Calculated properties

Compound & Symmetry & System & Functional & Remark & Result & expt. \\
\hline
CuSi & Immm & at 5 GPa & r²SCAN & - & lattice constant a 2.487 Å; lattice constant b 3.579 Å; lattice constant c 11.96 Å; density 5.715 g/cm³; mean distance to the nearest neighbour 2.384 Å; shortest distance from Cu to its first shell of neighbours 2.401 Å & - \\
Ba2ZrTiN4 & P4mm & -1.2% biaxial strain in the (001) plane & HSE & - & lattice constant a 3.998 Å; lattice constant c 8.406 Å; density 5.807 g/cm³; mean distance to the nearest neighbour 2.178 Å; shortest distance from Ba to its first shell of neighbours 2.820 Å; longest distance from Ba to its first shell of neighbours 3.437 Å & - \\
barium metaniobate (BaNb₂O₆) & C2/m & - & r²SCAN & - & lattice constant a 9.912 Å; lattice constant b 3.910 Å; lattice constant c 7.852 Å; density 4.929 g/cm³; mean distance to the nearest neighbour 1.959 Å; β of the conventional cell 111.9 ° & BaNb2O6 (phase not stated): density 5.44 g/cm³ \\
CS₁₄ & R3̄m & under 3 GPa pressure & HSE06+D3 & - & lattice constant a 10.26 Å; lattice constant c 10.95 Å; density 2.299 g/cm³; mean distance to the nearest neighbour 1.931 Å; shortest distance from S to its first shell of neighbours 1.540 Å; longest distance from S to its first shell of neighbours 2.028 Å & CS14 (R-3m) at ambient pressure: a = 10.668, c = 11.551 Å (diffraction) \\
BaTeSe₂ & P4mm & - & r²SCAN & - & lattice constant a 5.417 Å; lattice constant c 4.343 Å; density 5.509 g/cm³; mean distance to the nearest neighbour 2.956 Å; mean distance from Se to its 2 nearest neighbours 2.789 Å & - \\
aluminum nitride (AlN) & R3m & under 5 GPa pressure & r²SCAN & - & lattice constant a 3.071 Å; lattice constant c 37.36 Å; density 3.346 g/cm³; mean distance to the nearest neighbour 1.875 Å; shortest distance from N to its first shell of neighbours 1.873 Å; longest distance from N to its first shell of neighbours 1.884 Å & AlN (P63mc) at ambient pressure: density 3.255 g/cm³ \\
CaIn₂Cl₄ & C2/m & - & r²SCAN+rVV10 & doubtful: two programs disagree under rVV10 & lattice constant a 12.97 Å & - \\
Ba₄Bi₂O & I4/mmm & - & HSE & - & lattice constant a 5.298 Å; lattice constant c 18.64 Å; density 6.242 g/cm³; mean distance to the nearest neighbour 3.062 Å; mean distance from Ba to its nearest neighbour 2.910 Å & a = 5.266 Å (single crystal, 298 K, single-crystal X-ray diffraction) \\
AgNCO & P2₁/m & -1% (001) biaxial strain & r²SCAN+D3(BJ) & - & lattice constant a 3.263 Å; lattice constant b 6.090 Å; lattice constant c 5.659 Å; density 4.435 g/cm³; mean distance to the nearest neighbour 1.421 Å; shortest distance from N to its first shell of neighbours 1.198 Å & AgNCO (P21/m): a = 5.474, b = 6.378, c = 3.417 Å (neutron powder diffraction, on the paper's own axes); unstrained AgNCO (P21/m): density 4 g/cm³ (cyanate) \\
Ba6InGaO10 & I-42m & -1.5% biaxial strain in the (001) plane & r²SCAN & - & lattice constant a 7.135 Å; lattice constant c 12.33 Å; density 6.182 g/cm³; mean distance to the nearest neighbour 2.263 Å; shortest distance from In to its first shell of neighbours 2.026 Å; longest distance from In to its first shell of neighbours 2.026 Å & - \\
CaLa & P-6m2 & - & r²SCAN & - & lattice constant a 3.784 Å; lattice constant c 6.407 Å; density 3.741 g/cm³; mean distance to the nearest neighbour 3.784 Å & - \\
cubic titanium trialuminide & - & - & r²SCAN & - & lattice constant a 3.956 Å; density 3.456 g/cm³; mean distance to the nearest neighbour 2.797 Å; shortest distance from Al to its first shell of neighbours 2.797 Å; longest distance from Al to its first shell of neighbours 2.797 Å & a = 4.001 Å (metastable L1_2, AuCu3 type, made by mechanical alloying); TiAl3 (D0_22, I4/mmm): density 3.45 g/cm³ \\